DFT results

HgMoO4 in C2/c, #15 was studied in WC, where its volume equals 13.2 Å^3/atom. Experimentally, it has a volume of 13.58 Å³/atom (diffraction). Within PET-MAD-S 1.6 (machine-learned potential), Y5LuN6 in C2/m, #12 (remark: without LO-TO splitting) is found to have a maximum zone-center phonon frequency (no LO-TO splitting) of 567 cm^-1. Within SevenNet-0 (machine-learned potential), La2CrMoO8 in C2, #5 (+3% [001] uniaxial strain, lateral dimensions fixed) is found to have a strain-induced change in total energy of 4.992 meV/atom and a stress along the uniaxial loading direction (positive for tension) of 3.615 GPa. Pt2Si in P-62m was studied in rMS-RPBEl, where its volume equals 14.4 Å^3/atom. Experiment gives Pt2Si (I4/mmm) a volume of 15.49 Å³/atom (diffraction). Within PET-OMat-S (machine-learned potential), Ca2Fe2Ge2C in C2/m is found to have a formation enthalpy of -0.38 eV atom⁻¹. ZrTi2Ni3Si3 in P3m1 (-1.5% biaxial strain in the (0001) plane) was studied in PBEsol (remark: without LO-TO splitting), where its maximum zone-center phonon frequency (no LO-TO splitting) equals 358 cm^-1. La2Cu2GeZn in P-6m2 was studied in PBEsol, where its density of states within about 0.2 eV of the Fermi energy equals 0.958 states/eV per atom, its directionally averaged bare plasma frequency equals 3.076 eV, its in-plane Drude plasma frequency equals 3.126 eV, its intraband plasma frequency ωp (E ∥ c) equals 2.974 eV, its bulk resistivity × MFP, directional mean equals 16.00 10⁻¹⁶ Ω m² and its (ρλ)_ab equals 17.79 10⁻¹⁶ Ω m². Mo4V2C3 in P31m, #157 was studied in HSE06, where its compression modulus equals 288 GPa. Within r²SCAN, CsRbTe in F-43m, #216 (remark: without LO-TO splitting) is found to have a maximum zone-center phonon frequency (no LO-TO splitting) of 77 cm^-1. ordered Cd0.4Hg0.4Zn0.2S in R3m, #160 was studied in GW (G₀W₀@r2SCAN), where its calculated lowest direct bandgap equals 1.032 eV. Within HSE06, RbGaGeBr6 in P312, #149 is found to have a calculated lowest direct bandgap of 3.122 eV. Within LDA, Nb6PdAu in Pm-3, #200 is found to have a density of states within about 0.4 eV of the Fermi energy of 1.101 states/eV per atom and a ΔH_mix relative to Nb3Au (Pm-3n) and Nb3Pd (Pm-3n) of 0.777 meV/atom.